an optimally tuned hybrid (PBE-based, with a spin-orbit correction) predicts that BaMg2Cl6 (P-31m) has a computed difference between the minimum direct gap and the fundamental gap with the optimally tuned hybrid functional of 0.00 eV.
G0W0@r²SCAN gives A15 Ti3Ir (Pm-3n) a G0W0 electron lifetime at 2 eV of 4.6 fs, an electron inelastic mean free path λ at 2 eV in the G0W0 approximation of 1.1 nm, an electron inelastic mean free path λ at 5 eV in the G0W0 approximation of 0.4 nm, a G0W0 hole lifetime at 2 eV of 3.2 fs and an inelastic mean free path (IMFP) of 2 eV holes from G₀W₀ of 1.1 nm.
r2SCAN gives trigonal CdZn3O4 (P3m1) a lattice thermal conductivity along the a axis at room temperature from the Boltzmann transport equation with r2SCAN of 15.33 W m⁻¹ K⁻¹, a lattice thermal cond. κ_latt ∥ b (T = 300 K, r2SCAN, Boltzmann eq.) of 15.33 W m⁻¹ K⁻¹, a phonon thermal conductivity along the c axis at room temperature from r2SCAN Boltzmann transport calculations of 7.17 W m⁻¹ K⁻¹, a phonon MFP at 50% of cumulative κ_L at room temperature from the Boltzmann transport equation with r2SCAN of 29.8 nm, an isotropic average of the lattice thermal conductivity tensor at room temperature without isotopic disorder (phonon Boltzmann equation, r2SCAN meta-GGA) of 13.37 W m⁻¹ K⁻¹ and a Γ_4ph/Γ_total of heat-carrying phonons at room temperature (r2SCAN, BTE) of 16.0 %.
r2SCAN gives monoclinic Y2Zr3Si4 (P21/c) a magnetization M of 0.00 μB/atom.
r²SCAN+rVV10 predicts that hexagonal SrNi2Ge (P63/mmc) has a magnetization M of 0.00 μB/atom.
Boltzmann equation in the hybrid HSE06 gives monoclinic AgGe3Te4 (Pm) a relative weight of the Wigner coherence term in κ_lat at room temperature (BTE with the HSE06 hybrid functional) of 28.55 % and a mean relative phonon linewidth at room temperature (HSE06) of 5.4 %.
Experimentally, SrMoO4 (I41/a) has a thermal conductivity of 4.2 W/(m K) (in the basal plane, 300 K) and a thermal conductivity of 4.16 W/(m K) (along c, 295 K, quoted from Flournoy and Brixner 1965). r²SCAN+U predicts that scheelite-type SrMoO4 (I41/a) has a κ_L along a at room temperature (BTE, r2SCAN+U) of 3.89 W m⁻¹ K⁻¹, a b-axis κ_L at room temperature from the phonon BTE with r2SCAN+U of 3.89 W m⁻¹ K⁻¹, a phonon thermal conductivity in the c direction at room temperature from the BTE with r2SCAN+U force constants of 3.34 W m⁻¹ K⁻¹, a phonon thermal conductivity κ_ph in the direction where it is highest, from the Boltzmann equation with r2SCAN+U at room temperature of 3.89 W m⁻¹ K⁻¹, a thermal-conductivity-weighted median phonon mean free path Λ_50 at room temperature (Boltzmann transport, r2SCAN with Hubbard U) of 16.6 nm and a directionally averaged isotopically pure lattice thermal conductivity κ_lat at room temperature from the Boltzmann transport equation with r²SCAN+U of 3.76 W m⁻¹ K⁻¹.
r2SCAN predicts that tetragonal In5Se8 (P-42m) has a bulk modulus K of 18 GPa.